IrCo3Si4 (space group R3, #146) was studied in r2SCAN, where its unit-cell edge length a equals 6.343 Å, its c-axis lattice parameter equals 7.799 Å, its ρ equals 8.824 g/cm3, its average distance from each atom to its closest neighbor equals 2.323 Å, its minimum first-shell distance around Co equals 2.298 Å and its distance from Co to its farthest first-shell neighbor equals 2.791 Å. Within PBEsol, Ga5Al3N8 (space group Cm) is found to have a unit-cell edge length a of 11.60 Å, a b lattice parameter of 3.156 Å, a c-axis lattice parameter of 10.92 Å, a ρ of 5.099 g/cm3, an average distance from each atom to its closest neighbor of 1.912 Å and a lattice parameter β (conventional cell) of 118.1 °. V6FeNi (space group Pm-3, #200) was studied in PBE, where its unit-cell edge length a equals 4.654 Å, its ρ equals 6.920 g/cm3 and its average distance from each atom to its closest neighbor equals 2.380 Å. Within PBE, Y2HfGeO7 (space group Cm) (at 5 GPa) is found to have a unit-cell edge length a of 25.83 Å, a b lattice parameter of 3.606 Å, a c-axis lattice parameter of 5.820 Å, a ρ of 6.651 g/cm3 and an average distance from each atom to its closest neighbor of 1.974 Å. TiTaN2 (space group P3m1) (+1.6% biaxial strain in the (0001) plane) was studied in r2SCAN, where its unit-cell edge length a equals 3.236 Å, its c-axis lattice parameter equals 5.632 Å, its ρ equals 8.349 g/cm3, its average distance from each atom to its closest neighbor equals 1.980 Å, its minimum first-shell distance around Ta equals 2.017 Å and its distance from Ta to its farthest first-shell neighbor equals 2.117 Å. Within r2SCAN, La2LuAlO6 (space group C2/m) (+0.8% uniaxial strain along [001]) is found to have a unit-cell edge length a of 9.727 Å, a b lattice parameter of 5.602 Å, a c-axis lattice parameter of 5.719 Å, a ρ of 7.471 g/cm3, an average distance from each atom to its closest neighbor of 2.044 Å and a minimum first-shell distance around O of 1.915 Å. Co3NiAl4 (space group R3, #146) (under uniaxial strain of -0.5% in the [11-20] direction) was studied in PBE, where its unit-cell edge length a equals 6.515 Å, its c-axis lattice parameter equals 7.967 Å, its ρ equals 5.862 g/cm3, its average distance from each atom to its closest neighbor equals 2.393 Å, its minimum first-shell distance around Co equals 2.381 Å and its distance from Co to its farthest first-shell neighbor equals 2.896 Å. Measurements on AuAl2 (Fm-3m) find a = 6 Å (fluorite, 298 K) and a density of 7.5 g/cm³ (C1). Within r2SCAN, purple gold (AuAl2) is found to have a unit-cell edge length a of 6.010 Å, a ρ of 7.677 g/cm3, an average distance from each atom to its closest neighbor of 2.602 Å, a minimum first-shell distance around Al of 2.602 Å and a distance from Al to its farthest first-shell neighbor of 2.602 Å. Within PBE+D3(BJ), Hf2TiSe6 (space group P-3m1, #164) (biaxially strained by +0.8% in the (11-20) plane) is found to have a unit-cell edge length a of 3.665 Å, a c-axis lattice parameter of 18.10 Å, a ρ of 6.968 g/cm3, an average distance from each atom to its closest neighbor of 2.629 Å, a minimum first-shell distance around Se of 2.579 Å and a distance from Se to its farthest first-shell neighbor of 2.660 Å. When HfC (Fm-3m) is measured, a = 4.64 Å (powder, X-ray diffraction) and the density is 12.3 g/cm³ (fcc). Within PBEsol, rock-salt HfC (space group Fm-3m, #225) is found to have a unit-cell edge length a of 4.618 Å, a ρ of 12.85 g/cm3 and an average distance from each atom to its closest neighbor of 2.309 Å. Within r2SCAN, Au2Cu2InSn (space group I4mm, #107) is found to have a unit-cell edge length a of 4.025 Å, a c-axis lattice parameter of 13.26 Å, a ρ of 11.66 g/cm3 and an average distance from each atom to its closest neighbor of 2.692 Å. Within PBE, a 2D form of ordered WSe1.5S0.5 is found to have a unit-cell edge length a of 6.568 Å, a b lattice parameter of 11.38 Å, an average distance from each atom to its closest neighbor of 2.481 Å, a thickness between the outermost atoms of 3.445 Å, a minimum first-shell distance around W of 2.414 Å and a distance from W to its farthest first-shell neighbor of 2.554 Å.